We ran r2SCAN on Pd5PbP (P4/mmm) and found that its calculated band gap is 0.00 eV. When CaGa (Cmcm) is calculated with r2SCAN, the calculated band gap is 0.00 eV. We ran r2SCAN on Mg3MoN4 (Pmn21, no. 31) and found that its calculated band gap is 3.45 eV. When SrO2 (I4/mmm) is calculated with r2SCAN+rVV10, the calculated band gap is 3.41 eV. We ran r2SCAN+rVV10 on LiRh2Zn3 (Cmmm, no. 65) and found that its calculated band gap is 0.00 eV. We ran HSE06 on Cr7Mn16O32Pd (P-1, no. 2) and found that its calculated band gap is 2.12 eV. We ran HSE06 on Y2GeO5 (C2/c) and found that its calculated band gap is 5.87 eV. When BFN2Sr2 (Pnma, no. 62) is calculated with an optimally tuned hybrid with spin-orbit coupling, the calculated band gap is 4.76 eV. We ran HSE06 on FNe63 (Fm-3m, no. 225) and found that its calculated band gap is 0.00 eV. When Sr11CaV24O72 (Pm) is calculated with HSE06, the calculated band gap is 4.31 eV. We ran HSE06 on As2Ga4SnTe (I-42m, no. 121) and found that its calculated band gap is 0.57 eV. We ran r2SCAN0 on Ba9Ca17O27V (P3m1, no. 156) and found that its calculated band gap is 2.93 eV. We ran r2SCANh on O40S7Sn8Te (C2, no. 5) and found that its calculated band gap is 4.02 eV. When CuIn2PSe2 (I-4m2, no. 119) is calculated with HSE06, the calculated band gap is 0.82 eV. Experimentally, BaZn(BO3)F (P-6) has an optical gap of 5.56 eV (UV cut-off). We ran HSE06 on BaZn(BO3)F (P-6) and found that its calculated band gap is 5.53 eV. When NaO12P3Zr2 (R-3c, no. 167) is calculated with r2SCAN, the calculated band gap is 4.98 eV. When C6H6ON2S2 (P21/c, no. 14) is calculated with HSE06, the calculated band gap is 2.93 eV. In experiments on NaNbO3 (Pbcm), the band gap is 3.4 eV (approximate typical value). We ran HSE06 on NaNbO3 (R3c) and found that its calculated band gap is 4.30 eV. We ran HSE06 on Cd2O5U (C2/c, no. 15) and found that its calculated band gap is 3.91 eV. We ran r2SCAN+rVV10 on Pt8V (I4/mmm, no. 139) and found that its calculated band gap is 0.00 eV. When GeMg2P4Sn (I-4, no. 82) is calculated with HSE06, the calculated band gap is 2.25 eV. When ZrAuIn (F-43m) is calculated with HSE06, the calculated band gap is 0.68 eV. When NaO6TaW (Imma, no. 74) is calculated with r2SCAN+rVV10, the calculated band gap is 3.37 eV. When As7In32P24Pd (Cm, no. 8) is calculated with r2SCAN+rVV10, the calculated band gap is 0.00 eV. We ran evGW0 on C4N6 (Cmce, no. 64) and found that its calculated band gap is 4.97 eV. When HHg4O12Zn8 (P1, no. 1) (without spin polarization) is calculated with r2SCAN, the calculated band gap is 0.00 eV. When LiIn5S8 (P-42m) is calculated with HSE06, the calculated band gap is 2.36 eV. We ran r2SCAN on In2Sc (Cmmm, no. 65) and found that its calculated band gap is 0.00 eV. We ran HSE06 on AlN3SiSr (Cc, no. 9) and found that its calculated band gap is 4.62 eV. When Bi24PdTe23Se24 (P1) is calculated with HSE06, the calculated band gap is 0.58 eV. Experiment gives O4VY (I41/amd) a band gap of 3.8 eV. We ran an optimally tuned hybrid with spin-orbit coupling on O4VY (Cmcm, no. 63) and found that its calculated band gap is 5.65 eV. Experimentally, BiPdTe (P213) has a band gap of 0 eV (cobaltite type, a metal, no gap). We ran r2SCAN+rVV10 on BiPdTe (P213, no. 198) and found that its calculated band gap is 0.00 eV.